DFT results

Q: What does hybrid DFT (HSE06) give for SnWO5 (tin tungsten oxide) in Pmc21, #26 ((100)-plane biaxial strain: +2%)?
A: The calculated band gap is 3.67 eV.

Task: estimate the DFT (LDA) result for MgHgZn4S6 (magnesium mercury zinc sulfide) in R3m, #160.
Answer: calculated band gap 0.96 eV

Q: What does DFT (PBEsol) give for Ba2SrTi3O9 (barium strontium titanium oxide) in P4mm, #99 ((001)-plane biaxial strain: -1.2%)?
A: The calculated band gap is 1.81 eV.

Q: What does hybrid DFT (HSE06) give for potassium niobate in Pm-3m, #221 ((001)-plane biaxial strain: +2.25%)?
A: The calculated band gap is 2.60 eV.

Q: What does HSE03 give for 2H-tungsten diselenide ((0001)-plane biaxial strain: -3%)?
A: The calculated band gap is 1.21 eV.
Measurements on unstrained WSe2 (2H, P63/mmc) find a band gap of 1.3 eV (time-resolved ARPES).

Q: What does PBE+D3 give for Te4Se5 in P1, #1 (ordered P1 structure with 89% unlike-atom pairs)?
A: The calculated band gap is 0.19 eV.

Q: What does hybrid DFT (HSE06) give for Sr2ZrPbO6 in Pmm2?
A: The calculated band gap is 2.31 eV.

Task: estimate the DFT (LDA) result for In5N2As3 in R3m, #160.
Answer: calculated band gap 0.00 eV

Task: estimate the TPSS result for In5N2P3 in Cm, #8 ((11-20)-plane biaxial strain: -3%).
Answer: calculated band gap 0.00 eV

Task: estimate the DFT (PBE) result for CuPt-ordered Ga0.5Al0.5As in R3m, #160 (-0.75% strain applied along the [0001] axis).
Answer: calculated band gap 0.96 eV

Q: What does hybrid DFT (HSE06) give for Cd4TeS3 in P-43m (+2.4% uniaxial strain along [111])?
A: The calculated band gap is 1.37 eV.

Task: estimate the DFT (PBE) result for CaYPS in P4/mmm, #123 (under biaxial strain of -2.4% in the (100) plane, other dimensions fixed).
Answer: calculated band gap 0.00 eV

Task: estimate the hybrid DFT (HSE06) result for GaAl4BN6 in P3m1, #156.
Answer: calculated band gap 4.79 eV

Task: estimate the DFT (PBEsol) result for Sr2YSbO6 in Fm-3m, #225.
Answer: calculated band gap 3.71 eV

Q: What does DFT (PBE) give for NbWCN in P3m1, #156?
A: The calculated band gap is 0.00 eV.

Task: estimate the HSE06@PBE result for SnGeO2 in Cmc21.
Answer: calculated band gap 2.28 eV

Task: estimate the HSE06@PBE result for InGa5P3As3 in P3m1, #156.
Answer: calculated band gap 1.20 eV

Q: What does DFT (PBEsol) give for BaCaTi2O6 in P4/mmm (-1.6% biaxial strain in the (110) plane)?
A: The calculated band gap is 1.69 eV.

Task: estimate the DFT (PBE) result for InAuO in Cmme (-3% biaxial strain in the (100) plane, other dimensions held).
Answer: calculated band gap 0.00 eV

Q: What does DFT (PBE) give for orthorhombic dicalcium stannide (applied [010]–[100] shear of +1.5%)?
A: The calculated band gap is 0.00 eV.
Experimentally, unstrained Ca2Sn (PbCl2 type, Pnma) has a band gap of 0.9 eV.

Q: What does HSE06@PBE give for YGa2AlN4 (yttrium gallium aluminum nitride) in Pm, #6 ((001)-plane biaxial strain: -2.4%)?
A: The calculated band gap is 3.05 eV.

Q: What does B3PW91 give for PbBiSbSe4 in R3m (remark: doubtful: the step to a band edge, which was taken from another method's bands, may not hold here)?
A: The calculated band gap is 0.37 eV.

Q: What does PBE0 give for LiCuCl2 in P3m1?
A: The calculated band gap is 3.35 eV.

Task: estimate the DFT (r2SCAN) result for cubic CsO4Cl (uniaxial strain ∥ [110]: +1%, transverse dimensions constant).
Answer: calculated band gap 6.30 eV

Task: estimate the DFT (r2SCAN) result for CuCdS2 (copper cadmium sulfide) in P-4m2, #115.
Answer: calculated band gap 0.00 eV

Task: estimate the r²SCAN+D3(BJ) result for calcium hexaboride in Pm-3m, #221 (uniaxial strain ∥ [001]: -2.25%, transverse dimensions constant).
Answer: calculated band gap 0.00 eV
Measurements on unstrained CaB6 (cubic hexaboride, Pm-3m) find a band gap of 1.15 eV (single crystal, ARPES combined with RIXS and x-ray absorption).

Task: estimate the DFT (PBEsol) result for ordered Sn0.5Ge0.5InO3 in R3, #146.
Answer: calculated band gap 1.34 eV

Task: estimate the HSE06@PBE result for monoclinic zirconia ((010)-plane biaxial strain: -0.75%).
Answer: calculated band gap 5.74 eV
Experimentally, unstrained ZrO2 (P21/c) has a band gap of 5.5 eV.

Task: estimate the r²SCAN+D3(BJ) result for tetraphosphorus pentasulfide in P21/m, #11 (+1.5% strain applied along the [001] axis).
Answer: calculated band gap 2.57 eV

Q: What does DFT (LDA) give for ordered Hf0.25Ti0.75Si in Pm, #6 (applied [100]–[010] shear of +2.25%)?
A: The calculated band gap is 0.00 eV.

Q: What does hybrid DFT (HSE06) give for a two-dimensional structure of GeSSe (remark: doubtful: the step to a band edge, which was taken from another method's bands, may not hold here)?
A: The calculated band gap is 0.67 eV.

Q: What does HSE06@PBE give for LiSe2O2Cl in Imm2, #44?
A: The calculated band gap is 1.69 eV.